Computed values

Crystal	Symmetry	Case	experiment	Theory	Remark	Result
Co4GeSi	P4/mmm	on the lattice of Pt4GeSi	-	r2SCAN meta-GGA	-	electronic DOS in a window of about ±0.2 eV centered on the Fermi energy 0.644 states/eV per atom; DOS spin polarization near EF -3.99 %; maximum local spin moment 1.534 Bohr magnetons
SrSi2	P63/mmc	-	-	DFT (PBEsol)	-	bulk resistivity at room temperature 28.8 micro-ohm cm
AlIn3S4	Pm-3m, no. 221	-	-	PET-OMat-S (machine-learned potential)	-	aggregate compressional wave velocity VP 4.214 km/s; transverse wave speed cT in a polycrystalline solid 2.062 km/s; Debye temperature from elastic constants 246.7 K
CdI2-type silicon disulfide	-	uniaxially strained by +2.25% along [11-20]	unstrained SiS2 (I-42d): volume 21.34 Å³/atom (diffraction)	r2SCAN+D3(BJ)	-	volume per atom 18.3 Å3/atom
MgHgO2	Pmmn, no. 59	-	-	DFT (PBEsol)	-	lowest Γ-point phonon frequency excluding acoustic modes (imaginary reported as negative) 44.65 cm^-1
FeB-type hafnium monosilicide	-	biaxially strained by +1.5% in the (100) plane	-	optB86b-vdW	-	electronic DOS in a window of about ±0.2 eV centered on the Fermi energy 0.228 states/eV per atom
Ag2Se (silver selenide)	Pnma, no. 62	-	Ag2Se (P212121): band gap 0.15 eV	r2SCANh	doubtful	computed VBM–CBM gap 0.40 eV
low-pressure magnesium boron nitride	-	biaxially strained by -1.5% in the (0001) plane	unstrained Mg3BN3 (P63/mmc): volume 12.46 Å³/atom (diffraction)	r2SCAN meta-GGA	-	volume per atom 12.1 Å3/atom
Zr2Se	P63/mmc	-	-	HSE06 hybrid DFT	-	electronic DOS in a window of about ±0.2 eV centered on the Fermi energy 0.403 states/eV per atom
Ca2ZrSnN4	P2/m, no. 10	at 4 GPa	-	r2SCAN meta-GGA	-	volume per atom 12.9 Å3/atom
Ni3Pb	Pm-3m	on the lattice of Pt3Pb	-	HSE06 hybrid DFT	-	lowest Γ-point phonon frequency excluding acoustic modes (imaginary reported as negative) 27.14 cm^-1
TeSeO6	R-3, no. 148	-	-	evGW0@r2SCAN	-	computed VBM–CBM gap 2.98 eV
In3AlP3N	Pmm2, no. 25	-	-	r2SCAN meta-GGA	without LO-TO splitting	highest optical phonon frequency at Γ 488 cm^-1
Y2Ru3Cu	R-3m, no. 166	-	-	HSE06 hybrid DFT	doubtful: it includes the strain energy of another functional's geometry	E_form -0.30 eV per atom
MgCd2SeTe2	Cm	-	-	r2SCAN meta-GGA	-	shortest Mg–neighbor distance in the first coordination shell 2.562 angstrom; distance from Mg to its farthest first-shell neighbor 2.799 angstrom
LaYH4	P4/nmm, no. 129	m/n superlattice, m = 2, n = 2	-	DFT (PBEsol)	-	electronic DOS in a window of about ±0.4 eV centered on the Fermi energy 0.270 states/eV per atom; shear modulus (VRH average) 41.90 GPa; Young's modulus (Voigt–Reuss–Hill average) 106.0 GPa; νH 0.266; aggregate compressional wave velocity VP 5.140 km/s; transverse wave speed cT in a polycrystalline solid 2.904 km/s
LaAu3B	Pm-3m	-	-	PET-OMAD-S (machine-learned potential)	-	aggregate compressional wave velocity VP 3.357 km/s; transverse wave speed cT in a polycrystalline solid 1.355 km/s; Debye temperature from elastic constants 172.2 K
Ag3Co4Si4	I-43m, no. 217	-	-	DFT (PBEsol)	-	lowest Γ-point phonon frequency excluding acoustic modes (imaginary reported as negative) -45.86 cm^-1
Ba2SrRuO6	R-3, no. 148	-	-	PBEsol+DMFT	not the ground state	largest lasting magnetic moment of any d shell in the paramagnetic regime 1.454 Bohr magnetons; largest unscreened (instantaneous) d-shell local moment 2.105 Bohr magnetons; ratio of the quasiparticle effective mass to the band mass 2.213
LiLu2O3H	Immm, no. 71	-	-	HSE06 hybrid DFT	-	E_form -2.63 eV per atom
Ba6Sr2MgCa3	Imm2, no. 44	uniaxially strained by +1.5% along [100]	-	DFT (PBEsol)	without LO-TO splitting	highest optical phonon frequency at Γ 129 cm^-1
ScTiW4	F-43m, no. 216	-	-	SevenNet-0 (machine-learned potential)	-	volume per atom 18.1 Å3/atom
RbAg3TeSe	P3m1, no. 156	-	-	DFT-LDA	-	directional harmonic mean hole mass ⟨1/mh*⟩⁻¹ 0.409 m_0; shear modulus (VRH average) 10.60 GPa; Young's modulus (Voigt–Reuss–Hill average) 26.69 GPa; C11 46.69 GPa; C12 16.39 GPa; C13 14.19 GPa
ZrCu2In	Fm-3m	at 8 GPa	-	TPSS	-	electronic DOS in a window of about ±0.2 eV centered on the Fermi energy 0.313 states/eV per atom; average Fermi velocity 7.142 10⁵ m/s